DFT results

formula  space group  system  functional  remark  result  measured
příbramite (CuSbSe2)  Pnma  -  r2SCAN  -  bulk modulus 43 GPa  -
τ-B6Ni21Zr2  -  -  r2SCAN  -  net magnetic moment 0.0 μB/atom  -
CV2  P-3m1  dilute Cd impurity  r2SCAN  -  heat of solution of Cd on V's site 3.50 eV; heat of solution of Cd on V's site at saturation 3.50 eV; change of volume by one atom of Cd on V's site 6.6 Å³; binding energy of Cd on V's site with a vacancy 1.70 eV  -
Ag8Al8PoS15  C2  -  r2SCAN  with spin-orbit coupling  energy above competing phases 36 meV/atom  -
NdGa  Cmcm  -  PBEsol  -  volume 25 Å³/atom  volume = 26.04 Å³/atom (diffraction)
GaInSSe  P-3m1  -  G₀W₀@r2SCAN (with r2SCAN's spin-orbit coupling added)  -  theoretical least direct gap by G0W0 with spin-orbit coupling 1.98 eV; theoretical excess of the least direct gap over the band gap by G0W0 with spin-orbit coupling 0.00 eV  -
CaCu5-type LaNi5  P6/mmm  -  r2SCAN  -  mean energy of a set of vacancies 1.20 eV  -
Ba2P3Pd3(116)  Immm  -  r2SCAN  -  adsorption energy of whole H2S in r2SCAN -0.72 eV  -
MnPt5Ge  P4/mmm  -  r2SCAN, for its lowest face  -  surface energy 1.50 J/m²; work function 5.07 eV  -
Ti5VIr6  Immm  -  r2SCAN  -  formation energy -0.9 eV/atom  -
Bi2ClNdO4  P4/mmm  -  r2SCAN  -  volume 18 Å³/atom  volume = 17.16 Å³/atom (diffraction)
AlCu2GaO4(11-1)  P2/m  -  r2SCAN  -  surface energy 0.9 J/m2  -
Ag3Li3Sn  P63/m  -  r2SCAN+rVV10  -  volume 17 Å³/atom  -
ZrNbCF  R3m  -  r2SCAN  -  net magnetic moment 0.0 μB/atom  -
V6CoIr  Pm-3  (321) surface  r2SCAN  -  surface energy 3.1 J/m2  -
Nb7Rh6(20-25)  R-3m  -  r2SCAN  -  surface energy 2.5 J/m2  -
CoNiSi4  Fd-3m  -  r2SCAN  -  mean energy of a set of vacancies 1.88 eV  -
ZrTi3N4  Pm-3m  -  r2SCAN+rVV10  -  bulk modulus 286 GPa  -
SrAg3As2  C2/m  (20-1) surface  RPBE  -  adsorption energy of O by RPBE 0.394 eV; adsorption energy of OOH by RPBE 2.84 eV; adsorption energy of O less that of OOH by RPBE -2.45 eV  -
NTa3Zn  Cmcm  -  r2SCAN  -  net magnetic moment 0.0 μB/atom  -
Pt10Zr7  Cmce  -  r2SCAN  -  shear modulus 55 GPa; Young's modulus 152 GPa  -
Mg3MnTe4  P-4m2  -  r2SCAN+rVV10  -  shear modulus 13 GPa; Young's modulus 35 GPa  -
BaCuLaS3  Pnma  -  r2SCAN  -  density 5.07 g/cm³; energy above competing phases -49 meV/atom; cohesive energy 5.12 eV/atom  -
low-pressure BMg3N3  -  -  r2SCAN  -  electronic permittivity by r2SCAN 3.84  -
Cl6NiSn  P-31c  -  r2SCAN+U+rVV10  -  shear modulus 12 GPa; Young's modulus 31 GPa  -
Hf4O(041)  Cmce  -  r2SCAN+rVV10  -  work function 4.0 eV  -
UZrC2  R-3m  -  PBEsol  -  mean surface energy of the equilibrium shape 1.76 J/m²; share of the equilibrium shape on its main form of face 99 %; flatness of the equilibrium shape 1; elongation of the equilibrium shape 1.03; sphericity of the equilibrium shape 0.81; formation energy of a 5 nm particle -0.296 eV per atom  -
BaO3Zn2  I4/mmm  -  r2SCAN+rVV10  -  volume 13 Å³/atom  -
Ge4LiMg8  Pm-3m  -  r2SCAN+rVV10  -  formation energy -0.3 eV/atom  -
Ba15Cu8O24Sc  P1  -  r2SCAN+U  the magnetic order is undecided  largest atomic moment 0.55 μB; magnetisation 0.01 T  -
CuGaHg2S4  I-42m  no spin  HSE06  -  theoretical band gap 1.1 eV  -
Ge3Pb  P-4m2  -  r2SCAN+rVV10  -  bulk modulus 55 GPa  -